DFT results

Q: What does RPBE give for cubic perovskite BaRuO3 (Pm-3m)?
A: The magnetic moment per atom is 0.4 Bohr magnetons per atom.
As measured, it has a saturation moment per atom of 0.16 μB (3C cubic perovskite).

Task: estimate the PBE result for a (110)-oriented surface of Cu$_{2}$TiZr (No. 123) (6.7 Å slab).
Answer: magnetic moment per atom 0.2 Bohr magnetons per atom

Q: What does r2SCAN+rVV10 give for VOBr (No. 59)?
A: The magnetic moment per atom is 0.7 Bohr magnetons per atom.

Task: estimate the r2SCAN result for RuMgO$_{3}$ (No. 161).
Answer: magnetic moment per atom 0.4 Bohr magnetons per atom

Q: What does LDA give for a (0001)-oriented surface of Sn$_{2}$Cr (No. 181) (12.4 Å slab)?
A: The magnetic moment per atom is 0.8 Bohr magnetons per atom.

Q: What does PBEsol give for a (11$\bar{2}$0)-oriented surface of FeNi (No. 187) (4.9 Å slab)?
A: The magnetic moment per atom is 1.8 Bohr magnetons per atom.

Q: What does PBE give for a (010) slab of CoB (thickness ~11 Å, C replacing the outermost B atoms)?
A: The magnetic moment per atom is 0.1 Bohr magnetons per atom.

Q: What does LDA+U give for a two-dimensional (2D) nanosheet of VOCl (No. 59) (2-layer-thick film)?
A: The magnetic moment per atom is 0.7 Bohr magnetons per atom.

Q: What does r2SCAN+rVV10 give for a (110)-oriented surface of half-Heusler PtMnSb (4.4 Å slab)?
A: The magnetic moment per atom is 1.4 Bohr magnetons per atom.

Q: What does PBE give for a (100)-oriented surface of Ni$_{4}$Fe (No. 12) (10.8 Å slab)?
A: The magnetic moment per atom is 1.1 Bohr magnetons per atom.

Task: estimate the PBEsol result for spinel Ti$_{2}$LiS$_{4}$ (remark: doubtful).
Answer: magnetic moment per atom 0.0 Bohr magnetons per atom

Q: What does PBE give for NiCoHfSi$_{2}$ (No. 119)?
A: The magnetic moment per atom is 0.1 Bohr magnetons per atom.

Task: estimate the PBE result for a two-dimensional (2D) nanosheet of SnVSe$_{4}$ (No. 10) (1 monolayer) (remark: doubtful).
Answer: magnetic moment per atom 0.2 Bohr magnetons per atom

Task: estimate the PBE result for a (100)-oriented surface of TaCrO$_{4}$ (No. 65) (13.0 Å slab).
Answer: magnetic moment per atom 0.5 Bohr magnetons per atom

Q: What does r2SCAN give for PdMnGe (No. 189)?
A: The magnetic moment per atom is 1.2 Bohr magnetons per atom.
Experimentally, it has a saturation moment per atom of 1.167 μB (powder, 6 K, saturation magnetization).

Q: What does PBEsol give for Ni$_{3}$LiNa$_{2}$O$_{6}$ (No. 2)?
A: The magnetic moment per atom is 0.2 Bohr magnetons per atom.

Task: estimate the BLYP result for a (100)-oriented surface of Fe$_{6}$Mn (No. 12) (13.1 Å slab).
Answer: magnetic moment per atom 2.1 Bohr magnetons per atom

Q: What does LDA give for a two-dimensional (2D) nanosheet of CdI2-type FeCl$_{2}$ (2-layer-thick film)?
A: The magnetic moment per atom is 1.3 Bohr magnetons per atom.

Q: What does PBE+rVV10L give for GaCoAgO$_{3}$ (No. 31)?
A: The magnetic moment per atom is 0.5 Bohr magnetons per atom.

Task: estimate the rSCAN result for MoCrB$_{4}$ (No. 71).
Answer: magnetic moment per atom 0.3 Bohr magnetons per atom

Q: What does rev-vdW-DF2 give for a sheet of CrAlO2Cl2 (Pmm2) (1 layer)?
A: The magnetic moment per atom is 0.5 Bohr magnetons per atom.

Task: estimate the PBEsol result for a (100)-oriented surface of PdFeSrGe$_{2}$ (No. 119) (6.4 Å slab).
Answer: magnetic moment per atom 0.4 Bohr magnetons per atom

Q: What does PBEsol give for a (001)-oriented surface of Cu$_{2}$AgCo$_{2}$ (No. 12) (4.3 Å slab)?
A: The magnetic moment per atom is 0.8 Bohr magnetons per atom.

Q: What does PBE give for a (001)-oriented surface of CrSb$_{2}$ (No. 58) (6.3 Å slab)?
A: The magnetic moment per atom is 1.1 Bohr magnetons per atom.

Q: What does PBE give for D019 Co$_{3}$Mo?
A: The magnetic moment per atom is 0.2 Bohr magnetons per atom.

Q: What does LDA give for a (110)-oriented surface of MnCrTe$_{2}$ (No. 123) (11.5 Å slab)?
A: The magnetic moment per atom is 2.1 Bohr magnetons per atom.

Q: What does PBEsol give for a (001)-oriented surface of CoS$_{2}$ (No. 205) (5.4 Å slab)?
A: The magnetic moment per atom is 0.3 Bohr magnetons per atom.

Task: estimate the PBE result for AlCo (No. 166).
Answer: magnetic moment per atom 0.3 Bohr magnetons per atom

Task: estimate the PBE result for a (110)-oriented surface of Al$_{5}$Ni$_{4}$Co (No. 83) (9.1 Å slab).
Answer: magnetic moment per atom 0.0 Bohr magnetons per atom

Task: estimate the AM05 result for a (100)-oriented surface of Ni$_{2}$Fe$_{3}$ (No. 12) (17.0 Å slab).
Answer: magnetic moment per atom 1.8 Bohr magnetons per atom

Q: What does PBE give for a (11$\bar{2}$0)-oriented surface of NiAs-type CrTe (No. 194) (6.2 Å slab)?
A: The magnetic moment per atom is 2.0 Bohr magnetons per atom.

Task: estimate the PBE result for Ni$_{2}$Rb$_{3}$KO$_{4}$ (No. 38).
Answer: magnetic moment per atom 0.4 Bohr magnetons per atom